Simulation summary

NaLiTa2O6 in R3 was studied in PBE, where its lattice constant a equals 5.398 Å and its lattice constant c equals 13.89 Å.
Al4P3Sb in Cm was studied in r2SCAN, where its lattice constant a equals 13.24 Å, its lattice constant b equals 3.989 Å and its lattice constant c equals 6.918 Å.
GeSi7 in Fmm2 was studied in PBE, where its lattice constant a equals 7.790 Å, its lattice constant b equals 7.797 Å, its lattice constant c equals 11.00 Å, its density equals 2.675 g/cm³, its mean distance to the nearest neighbour equals 2.376 Å and its mean distance from Ge to its 4 nearest neighbours equals 2.423 Å.
Within PBE, an atomically thin sheet of PtSe2 is found to have a lattice constant a of 3.745 Å and a height between the outermost atoms of 2.622 Å.
PdNi3Ge2Si2 in Pm was studied in PBEsol, where its lattice constant a equals 5.340 Å, its lattice constant b equals 3.409 Å and its lattice constant c equals 5.784 Å.
N substituting for O in Cu2O in Pn-3m (1 in 8) was studied in PBE, where its lattice constant a equals 4.290 Å, its mean distance from the doped site to its 4 nearest neighbours equals 1.814 Å and its change in volume per atom equals -0.605 %.
MoNi4 in I4/m was studied in PBEsol, where its lattice constant a equals 5.650 Å, its lattice constant c equals 3.511 Å, its density equals 9.800 g/cm³, its mean distance to the nearest neighbour equals 2.500 Å and its shortest distance between two atoms equals 2.498 Å. In experiments on it, a = 5.73, c = 3.57 Å (D1a).
Within PBEsol, GeSi3O8 in Pmmm is found to have a lattice constant a of 2.744 Å, a lattice constant b of 6.027 Å and a lattice constant c of 6.051 Å.
Within PBEsol, a Ga substitutional on Hg (site 1 of 2) in MgHg4Te5 in F222 (1 in 12) is found to have a lattice constant a of 6.505 Å, a lattice constant b of 6.508 Å, a lattice constant c of 32.28 Å, a mean distance from the doped site to its 4 nearest neighbours of 2.686 Å and a change in volume per atom of -0.284 %.
A slab model of the (11-20) surface of Ta2BP (about 8 Å thick (on the ordered crystal's own axes)) was studied in PBEsol, where its lattice constant a equals 5.773 Å, its lattice constant b equals 6.073 Å, its mean distance to the nearest neighbour equals 2.269 Å and its height between the outermost atoms equals 7.255 Å.
Within PBE+D3(BJ), Bi substituting for Sn in ZrSnS3Se in P3m1 (1 in 4) is found to have a lattice constant a of 3.706 Å, a lattice constant c of 11.78 Å, a mean distance from the doped site to its 6 nearest neighbours of 2.715 Å and a change in volume per atom of 1.412 %.
Within PBEsol, C49-TiSi2 is found to have a lattice constant a of 3.517 Å, a lattice constant b of 13.35 Å, a lattice constant c of 3.555 Å, a density of 4.142 g/cm³, a mean distance to the nearest neighbour of 2.485 Å and a shortest distance between two atoms of 2.392 Å. Experiment gives TiSi2 (Cmcm) a density of 3.9 g/cm³ (C49). Experiment gives TiSi2 (Cmcm) a = 3.55, b = 13.49, c = 3.55 Å (film, X-ray diffraction, on the paper's own axes).
PtCo2Ni in P3m1 was studied in PBEsol, where its lattice constant a equals 2.596 Å and its lattice constant c equals 8.136 Å.
Within r2SCAN, CdBiS2Br in C2/m is found to have a lattice constant a of 13.07 Å, a lattice constant b of 4.032 Å, a lattice constant c of 9.654 Å, a density of 6.077 g/cm³, a mean distance to the nearest neighbour of 2.651 Å and a β of the conventional cell of 91.54 °. Experiment gives CdBiS2Br (C2/m) a = 12.977 Å (293.15 K, X-ray diffraction, on the paper's own axes).
Within PBEsol, a La substitutional on Ta in BaTaO3 in R-3m (under -2% of biaxial strain in the (111) plane, 14.3% La) is found to have a lattice constant a of 5.650 Å, a lattice constant c of 7.468 Å, a mean distance from the doped site to its 6 nearest neighbours of 2.271 Å and a change in volume per atom of 3.829 %.
A Ti substitutional on Ta in Li2TaNbO6 in R3 (1 in 4) was studied in LDA, where its lattice constant a equals 5.065 Å, its lattice constant c equals 13.67 Å, its mean distance from the doped site to its 6 nearest neighbours equals 1.955 Å and its change in volume per atom equals -0.619 %.
A B substitutional on Si in ZrSiO4 in F-43m (1 in 4) was studied in PBEsol, where its lattice constant a equals 8.149 Å, its mean distance from the doped site to its 4 nearest neighbours equals 1.462 Å and its change in volume per atom equals -3.689 %.
Within PBE, Mg3Zn2O5 in C2/m is found to have a lattice constant a of 10.06 Å, a lattice constant b of 3.032 Å, a lattice constant c of 7.417 Å, a density of 4.787 g/cm³, a mean distance to the nearest neighbour of 2.130 Å and a β of the conventional cell of 119.5 °.
A Br substitutional on Te in Bi4TeSe in P-3m1 (16.7% Br) was studied in PBEsol, where its lattice constant a equals 4.276 Å, its lattice constant c equals 24.24 Å, its mean distance from the doped site to its 6 nearest neighbours equals 3.376 Å and its change in volume per atom equals 1.000 %.
TaMoS3Te in P3m1 was studied in PBE+D3(BJ), where its lattice constant a equals 3.313 Å and its lattice constant c equals 12.31 Å.
A Sb substitutional on Ge in MgGe2Br6 in P-3m1 (1 in 8) was studied in rVV10, where its lattice constant a equals 4.026 Å, its lattice constant c equals 18.89 Å, its mean distance from the doped site to its 6 nearest neighbours equals 2.958 Å and its change in volume per atom equals 1.565 %.
Within PBE, a Zr substitutional on Nb in TiTaNbC3 in P3m1 (1 in 4) is found to have a lattice constant a of 3.151 Å, a lattice constant c of 7.700 Å, a mean distance from the doped site to its 6 nearest neighbours of 2.277 Å and a change in volume per atom of 1.188 %.
Cs2ZrBr3I3 in R3m was studied in r2SCAN, where its lattice constant a equals 8.164 Å and its lattice constant c equals 19.66 Å.
Within PBEsol, rammelsbergite (NiAs2) is found to have a lattice constant a of 4.734 Å, a lattice constant b of 5.760 Å, a lattice constant c of 3.534 Å, a density of 7.188 g/cm³, a mean distance to the nearest neighbour of 2.333 Å and a shortest distance between two atoms of 2.333 Å. In experiments on it, a = 4.79 Å (oP6, on the paper's own axes) and the density is 7.091 g/cm³ (rammelsbergite, calculated from cell, X-ray).
Within r2SCAN, AlBP2 in P3m1 is found to have a lattice constant a of 3.508 Å and a lattice constant c of 17.93 Å.
KCdSb in P4/nmm was studied in PBEsol, where its lattice constant a equals 4.776 Å, its lattice constant c equals 8.193 Å, its density equals 4.856 g/cm³, its mean distance to the nearest neighbour equals 3.146 Å and its shortest distance between two atoms equals 2.949 Å. Measurements on it find a = 4.778, c = 8.277 Å (tetragonal, powder XRD).
Within PBEsol, Ru2Co3Si5 in P4/mmm is found to have a lattice constant a of 2.865 Å and a lattice constant c of 13.65 Å.
Sb substituting for Hf in HfSnS4 in P-3m1 (25% Sb) was studied in PBE+D3(BJ), where its lattice constant a equals 3.663 Å, its lattice constant c equals 11.58 Å, its mean distance from the doped site to its 6 nearest neighbours equals 2.600 Å and its change in volume per atom equals 1.322 %.
Within PBEsol, In substituting for Ge (site 2 of 2) in Sn2GeSi in P3m1 (1 in 8) is found to have a lattice constant a of 4.269 Å, a lattice constant c of 14.16 Å, a mean distance from the doped site to its 4 nearest neighbours of 2.692 Å and a change in volume per atom of 1.092 %.
Within PBEsol, TaWN2 in P3m1 (under -1.2% of biaxial strain in the (0001) plane) is found to have a lattice constant a of 2.852 Å and a lattice constant c of 5.785 Å.
Within PBEsol, Ba2HF3 in R3m is found to have a lattice constant a of 4.369 Å and a lattice constant c of 21.38 Å.
A C substitutional on N in HfMoN2 in P-6m2 (1 in 18) was studied in PBEsol, where its lattice constant a equals 2.929 Å, its lattice constant c equals 5.777 Å, its mean distance from the doped site to its 6 nearest neighbours equals 2.227 Å and its change in volume per atom equals 0.229 %.